Calculated properties

Hf3Si8Zr (Cm), lattice parameters set to ZrTi3Si8 values | DFT-PBEsol | calculated band-gap energy 0.00 eV
AlBNP (R3m), ε_biax = +2% in the (0001) plane | HSE06@PBE | calculated band-gap energy 1.79 eV
F6HfZn (Fm-3m), lattice parameters set to NiHfF6 values | DFT (LDA) | calculated band-gap energy 6.48 eV
stannic oxide (P213) | optB86b-vdW | calculated band-gap energy 2.22 eV [experiment: SnO2 (P42/mnm): optical gap 3.63 eV (powder, diffuse reflectance)]
N5Nb2Ti3 (I4/mmm), +1% [100] uniaxial strain | DFT (r2SCAN) | calculated band-gap energy 0.00 eV
indium(III) fluoride (Pm-3m), -3% biaxial strain in (110), no Poisson relaxation | HSE06@PBE | calculated band-gap energy 6.13 eV [experiment: unstrained InF3 (R-3c): band gap 8.2 eV]
GdNbO4 (I41/amd) | hybrid DFT (HSE06) | calculated band-gap energy 5.58 eV [experiment: GdNbO4 (C2/c): optical gap 4.93 eV (from a fit that allows for excitons, at an unstated temperature, by diffuse reflectance, on a powder)]
HfO6Pb2Zr (I4mm) | HSE06@PBE | calculated band-gap energy 3.22 eV
Cd3MgS6Zn2 (P3m1), ε_biax = +2% in the (0001) plane | GLLB-SC | calculated band-gap energy 2.76 eV
Cu3Ni (Cmmm), ε_biax = -2.4% in the (100) plane | DFT-PBEsol | calculated band-gap energy 0.00 eV [experiment: unstrained Cu0.75Ni0.25 (alloy, Fm-3m): band gap 0 eV (metallic, no gap)]
SrSnF4 (P4/nmm) | DFT (LDA) | calculated band-gap energy 3.39 eV
CO4Si (I41md), +2.4% [110] uniaxial strain | HSE06@PBE | calculated band-gap energy 7.00 eV